First-principles data

Pt8In2P (space group P4/mmm), neutral In interstitial, 33-atom cell, from the pure elements / DFT-PBEsol / defect formation energy 2.8 eV
Ag6Cu2Ti (space group Immm, #71) / DFT-HSE06 (remark: doubtful: it includes the strain energy of another functional's geometry) / ΔEf 0.1 eV/atom
Zn6AgAu8, (0001)-oriented film, about 11 Å thick (on the ordered crystal's own axes), with Cu for the outermost Au / DFT-HSE06 (remark: doubtful) / DOS near EF (about ±0.2 eV) 0.277 states/eV per atom
(11-20) LaRbSe2 surface (space group R-3m, #166), 8.8 Å film / HSEsol (remark: doubtful: it includes the strain energy of another functional's geometry) / surface energy 0.6 J m⁻²
InAg2AuLa4 (space group R-3m, #166), thallium replacing indium (Tl_In), 1 in 4 / optPBE-vdW / DOS near EF (about ±0.4 eV) 0.996 states/eV per atom
(1 0 0) Ti2BN surface (space group Cmcm, #63), 7.8 Å film / DFT-r2SCAN / WF 3.7 eV
Pt3Ge2 (space group Cmcm, #63), rhenium replacing platinum (Re_Pt) (10-fold site), 16.7% Re / TM / DOS near EF (about ±0.4 eV) 0.483 states/eV per atom
Ga3AsSb2 (space group Pmm2, #25), neutral gallium vacancy (V_Ga) (site 3 of 4), 24-atom cell, from the pure elements / DFT-HSE06 (remark: doubtful: it includes the strain energy of another functional's geometry) / defect formation energy 3.3 eV
(0 1 0) CrLaOSe2 surface (space group C2/m, #12), 7.7 Å film / DFT-HSE06 / calculated band gap 0.5 eV
Co2Ge3O8 (space group C2/m, #12) / HSE12s (remark: doubtful) / directional harmonic mean hole mass ⟨1/mh*⟩⁻¹ 2.287 m_e
BaIrAlO6 (space group P312), (11-20) surface, 10.1 Å film / DFT-HSE06 / calculated minimum direct band gap 1.108 eV
α-PbO2-type GeO2 / DFT-PBEsol / compression modulus 240 GPa [expt.: bulk modulus = 256 GPa (powder, diamond-anvil X-ray diffraction)]
Bi3Ba4KO (space group Fmmm, #69), europium replacing barium (Eu_Ba), 1 in 16 / DFT-HSE06 (remark: doubtful) / calculated maximum bandgap in the neighbourhood of the Fermi energy 1.304 eV
AlYLa14 (space group P4/mmm, #123) / DFT-PBEsol / DOS near EF (about ±0.4 eV) 1.438 states/eV per atom
Ag12CuZn2 (space group Immm, #71) / DFT-r2SCAN / ΔEf 0.0 eV/atom
SnSi6C4Ge3 (space group P1, #1), indium replacing silicon (In_Si) (site 1 of 6), 1 in 18 / r²SCAN+SOC / DOS near EF (about ±0.4 eV) 0.095 states/eV per atom
Y8CSe3S4 (space group R-3m, #166), neutral antisite carbon on the sulfur sublattice (C_S) (site 2 of 2), 32-atom cell / DFT-r2SCAN / average outward displacement of the defect's nearest neighbors -0.208 angstrom / largest displacement of a host atom 0.227 angstrom
Nb3MoRu2, (010) film, about 13 Å thick ({110} on the underlying cubic axes), with Ni for the outermost Ru / HISS / DOS near EF (about ±0.2 eV) 0.570 states/eV per atom
In7P5As2 (space group I-4m2, #119), gallium replacing indium (Ga_In) (site 2 of 4), 1 in 14 / r²SCAN0 / calculated maximum bandgap in the neighbourhood of the Fermi energy 2.046 eV / calculated highest occupied to lowest unoccupied eigenvalue gap 2.046 eV
Nb2PdS6 (space group C2/m, #12), phosphorus replacing sulfur (P_S) (site 1 of 3), 1 in 18 / PET-OMAD-S (machine-learned potential) (remark: doubtful: it includes the strain energy of another functional's geometry) / substitution energy E_sub 1.5 eV
W5As4, (110)-oriented film, about 14 Å thick, with Bi for the outermost As / DFT-PBEsol / WF 4.0 eV
AgLaSrSeTe2 (space group Cmcm, #63), neutral selenium vacancy (V_Se), 36-atom cell / DFT-HSE06 / average outward displacement of the defect's nearest neighbors -0.173 angstrom / largest displacement of a host atom 0.847 angstrom
Sn2Nb2ZrHf (space group I4mm, #107) / DFT-r2SCAN / lattice parameter a 4.046 angstrom / c lattice constant 15.43 angstrom
(1 0 0) AgMo5 surface (space group C2/m, #12), 7.7 Å film / EAM (force field) / surface energy 2.3 J m⁻²
Pd2Pt6La2P (space group Cm, #8) / DFT-HSE06 / DOS near EF (about ±0.4 eV) 0.353 states/eV per atom
AlAgMo3Nb3 (space group R3, #146), neutral antisite niobium on the silver sublattice (Nb_Ag), 32-atom cell, from the pure elements / DFT (LDA) (remark: doubtful: it includes the strain energy of another functional's geometry) / defect formation energy -1.2 eV
SnGeO4 (space group I41md) / DFT-HSE06 / volume per atom 11 A^3/atom
AgCu3Pt6W2 (space group I4mm, #107) / DFT-r2SCAN / DOS near EF (about ±0.4 eV) 0.589 states/eV per atom / energy relative to the composition-weighted average of WPt3Cu2 and WPt3Ag2 in their P4/mmm forms 16.69 meV per atom
(0 0 1) Nb2Zr2C3 surface (space group C2/m, #12), 10.7 Å film / DFT (LDA) / WF 3.3 eV
Ba7Sr4Ca (space group P-3m1), (10-10) surface, 5.8 Å film / DFT-PBEsol / surface energy 0.4 J m⁻²
SnCu2BaSe4 (space group Ama2, #40), indium replacing tin (In_Sn), 1 in 4 / DFT-HSE06 (remark: doubtful: the k-mesh, or the interpolation on it, may be too coarse) / calculated maximum bandgap in the neighbourhood of the Fermi energy 1.575 eV [expt.: undoped SnCu2BaSe4 (orthorhombic, Ama2): band gap = 1.72 eV]
AlNi3YB (space group P6/mmm, #191), neutral carbon in an interstitial position (C_i), 36-atom cell / BEEF-vdW / DOS near EF (about ±0.4 eV) 0.581 states/eV per atom